- Cu4SnPbS6 in Cm, No. 8: PBEsol formation energy per atom -0.3 eV atom⁻¹
- MnFe2Ni in R-3m, No. 166: HSE06 formation energy per atom 0.1 eV atom⁻¹
- HgZn4S2Te3 in R3m, No. 160: optB86b-vdW (remark: doubtful: it includes the strain energy of another functional's geometry) formation energy per atom -0.4 eV atom⁻¹
- K2TeO3 in Cc: MACE-MPA-0 (machine-learned potential) formation energy per atom -1.6 eV atom⁻¹
- Pb2Cd2SeTe3 in Pm, No. 6: SevenNet-0 (machine-learned potential) formation energy per atom -0.4 eV atom⁻¹
- K3LiO2 in Pn-3m, No. 224: r2SCAN formation energy per atom -1.1 eV atom⁻¹
- Rh2AuGe in P4/mmm: r²SCAN+rVV10 formation energy per atom -0.1 eV atom⁻¹
- Y3Ag2Al in P4/mmm, No. 123: r2SCAN formation energy per atom -0.4 eV atom⁻¹
- Ca2AgSn in Fm-3m, No. 225: PBEsol formation energy per atom -0.5 eV atom⁻¹
- AgTi in P-6m2, No. 187: HSE06 (remark: doubtful: it includes the strain energy of another functional's geometry) formation energy per atom 0.1 eV atom⁻¹ [lab value: AgTi (P4/nmm): formation enthalpy -3.199 kJ/mol, or -0.01658 eV/atom (powder, direct synthesis calorimetry)]
- La4Cu4O4SSe3 in P4mm, No. 99: PBEsol formation energy per atom -2.1 eV atom⁻¹
- InHgF3 in Pm-3m, No. 221: PBEsol formation energy per atom -1.4 eV atom⁻¹